Computed values

hybrid DFT (HSE06) run on Na2B3O [I4/mmm] finished: bulk modulus in HSE06 = 103 GPa, shear modulus in HSE06 = 58 GPa, Young's modulus in HSE06 = 145 GPa
r2SCAN+rVV10 run on TiRuAs (titanium ruthenium arsenide) [P6̄2m, no. 189] finished: volume = 14.8 Å³/atom
DFT (r2SCAN) run on Ba2Si5N8 [R3m] finished: bulk modulus = 134 GPa
DFT (r2SCAN) run on TaSbO4 [Pnna] finished: energy of formation = -2.42 eV/atom
r2SCAN+U+rVV10 run on K₄Fe₃Cl₁₂ (potassium iron chloride) [I4/mmm, no. 139] finished: volume = 24.8 Å³/atom
DFT (PBE) run on Ba₂Cr₂V₃O₉ (barium chromium vanadium oxide) [P4/mmm, no. 123] finished: energy of formation = -2.31 eV/atom
DFT (r2SCAN) run on AuSnF8 [P1], no spin finished: calculated least direct gap = 0.92 eV
r2SCAN+U run on Hg₂Ni₃F₁₂ (mercury nickel fluoride) [R3̄, no. 148] finished: energy of formation = -1.85 eV/atom
DFT (r2SCAN) run on LiF (lithium fluoride) [P6₃/mmc, no. 194] finished: density = 2.70 g/cm³, energy above competing phases = 45 meV/atom, cohesive energy = 4.35 eV/atom; vs lab value: LiF (Fm-3m): density 2.6 g/cm³ (single crystal, 293 K), cohesive energy 4.42 eV per atom (six-coordinate structure)
r2SCAN+U, from the elastic constants run on CoBO3 [R-3c] finished: longitudinal sound speed of a polycrystal = 9.57 km/s, shear sound speed of a polycrystal = 5.69 km/s, Debye temperature from the elastic constants = 934 K
DFT (r2SCAN) run on MgHf₃Os₂Cu intermetallic [I4mm, no. 107] finished: energy of formation = -0.41 eV/atom
DFT (r2SCAN) run on Mn₃RhC (manganese rhodium carbide) [Pm3̄m, no. 221] finished: volume = 12.2 Å³/atom
DFT (r2SCAN) run on TlCa₂AsTe₄ [Cm, no. 8] finished: shear modulus = 19.5 GPa, Young's modulus = 48 GPa
DFT (r2SCAN) run on CuAl₂O₄ (copper aluminum oxide) [I4₁/amd, no. 141] finished: volume = 9.3 Å³/atom; vs lab value: CuAl2O4 (Fd-3m): volume 9.40 Å³/atom (diffraction)
LDA against the same mixture run on NaBaFe₂O₆ (sodium barium iron oxide) [P4/mmm, no. 123], compare: mixture finished: energy in LDA above the mixture of its competing phases = 135 meV per atom
DFT (r2SCAN) run on LiAg₂VS₄ (lithium silver vanadium sulfide) [P4̄2m, no. 111] finished: net moment = 0.00 μB/atom
DFT (r2SCAN) run on CaTa₂NbO₆ (calcium tantalum niobium oxide) [Immm, no. 71] finished: density = 8.12 g/cm³, energy above competing phases = 25 meV/atom, cohesive energy = 7.08 eV/atom, states at Fermi level = 0.10 per eV per atom
r2SCAN+D4 run on SbAsO₃ [P2₁/c, no. 14] finished: volume = 17.1 Å³/atom; vs lab value: volume 16.33 Å³/atom (diffraction)
r2SCAN+U+rVV10 run on CuMnBr₄ (copper manganese bromide) [P2/c, no. 13] finished: largest atomic moment = 4.49 μB, magnetisation = 0.32 T, lead of parallel spins over the best other order = 14 meV per magnetic atom
r2SCAN+U run on NaNiZr₂F₁₁ (sodium nickel zirconium fluoride) [C2/m, no. 12] finished: density = 3.72 g/cm³, energy above competing phases = 8 meV/atom
r2SCAN+rVV10 run on TlCl (thallium chloride) [I4₁/amd, no. 141] finished: bulk modulus = 23 GPa; vs lab value: TlCl (Pm-3m): bulk modulus 24 GPa (adiabatic)
DFT (r2SCAN) run on Ti2Ga2Al3Ge [P4mm] finished: volume = 15.5 Å³/atom
r2SCAN+U run on Fr₂RbCoF₆ (francium rubidium cobalt fluoride) [Fm3̄m, no. 225] finished: energy of formation = -2.73 eV/atom
r2SCAN+U run on MnTaO3F3 [R3] finished: density = 5.69 g/cm³, energy above competing phases = 73 meV/atom